Simulation summary

## GdRu4Si4 (P4/nmm)
GGA-PBE results
density ρ: 8.25 g/cc
decomposition energy (negative if stable): 83 meV/atom
cohesive energy: 6.13 eV/atom
DOS at the Fermi level: 0.54 per eV per atom

## GdFeSi2 (Cmcm)
r²SCAN results
formation energy: -0.6 eV/atom

## CuCrZrSe4 (Imma)
r²SCAN+rVV10 results
largest atomic magnetic moment: 2.92 Bohr magnetons
saturation magnetization: 0.00 T
Fermi-level spin polarization magnitude: 0.0 %
FM stabilisation energy against the most favourable competing order: -11 meV per magnetic atom

## Sc3Mg4Ni2 (I4/mmm)
GGA-PBE results
volume per atom: 20 A^3/atom

## Na2CdTe2 (P-4m2)
HSEsol results
calculated VBM–CBM gap: 2.1 eV

## NiF3 (R-3)
r²SCANh results
formation energy: -2.1 eV/atom

## Ni2PdO3 (P-3m1)
r²SCAN+U+rVV10 results
volume per atom: 10 A^3/atom

## Ag3AuBr6 (P2/m)
HSEsol results
calculated VBM–CBM gap: 0.0 eV

## HfNb2O7 (P6_3/mmc)
GGA-PBE results
formation energy: -2.9 eV/atom

## RbFeSe2 (C2/c)
r²SCAN+rVV10 results
volume per atom: 29 A^3/atom

## RbMoRe2As3 (P2_1/m)
PBEsol, at 300 K with vibrations results
atomic volume at 300 K with phonon contributions (PBEsol): 24.39 A^3/atom

## Sr2NiIrO6 (R-3)
r²SCAN results
formation energy: -1.9 eV/atom

## Rb2Pt3Se4 (Fmmm)
HSE results
formation energy: -0.9 eV/atom

## Mg4Au (P2_13)
r²SCAN results
calculated VBM–CBM gap: 0.0 eV

## LiMnNiSi (F-43m), double counting: fixed, kelvin: 600
PBEsol+DMFT at 600 K with a fixed double counting results
relative DMFT spectral weight of the magnetic ions at the poorer gap edge (taken as 0 for no gap or a gap set by a wide band): 0.0 %

## ordered Cd0.5Zn0.5Cl2 (P2/c)
r²SCAN+rVV10 results
volume per atom: 23 A^3/atom

## LiMg2InTe4 (Cmc21)
r²SCAN+rVV10 results
volume per atom: 33 A^3/atom

## K3VS4 (Cmc2_1)
GGA-PBE results
density ρ: 2.11 g/cc
decomposition energy (negative if stable): 31 meV/atom
cohesive energy: 3.70 eV/atom

## Sc7Zr2Cl11 (Amm2)
r²SCAN results
density ρ: 2.70 g/cc
decomposition energy (negative if stable): 116 meV/atom
cohesive energy: 4.43 eV/atom
DOS at the Fermi level: 0.32 per eV per atom

## W2MnB2 (P4/mbm)
GGA-PBEsol results
largest atomic magnetic moment: 1.75 Bohr magnetons
saturation magnetization: 0.00 T
Fermi-level spin polarization magnitude: 0.0 %
FM stabilisation energy against the most favourable competing order: -31 meV per magnetic atom

## Sr3MgNb2O9 (P-3m1)
r²SCAN results
mean sound velocity (Debye average): 4.57 km/s
maximum speed of sound in any direction: 7.23 km/s
minimum acoustic velocity v_min over all propagation directions: 4.02 km/s
polycrystalline acoustic impedance: 37.9 MRayl
amorphous limit of the lattice thermal conductivity at 300 K from the Cahill model: 1.25 W/m·K

## perovskite RbMnF3 (Pm-3m), element: Mn
r²SCAN+U+V results
average Hubbard interaction ⟨U⟩ by the linear-response (LR) method at the r2SCAN level: 4.98 eV
mean linear-response V (metal–ligand, r2SCAN): 1.51 eV

## SnO (Pmn21)
r²SCAN+rVV10 results
volume per atom: 19 A^3/atom
expt.: SnO (P4/nmm): volume = 17.46 Å³/atom (diffraction)

## CsCu2I2Br (Cmcm)
r²SCAN results
volume per atom: 34 A^3/atom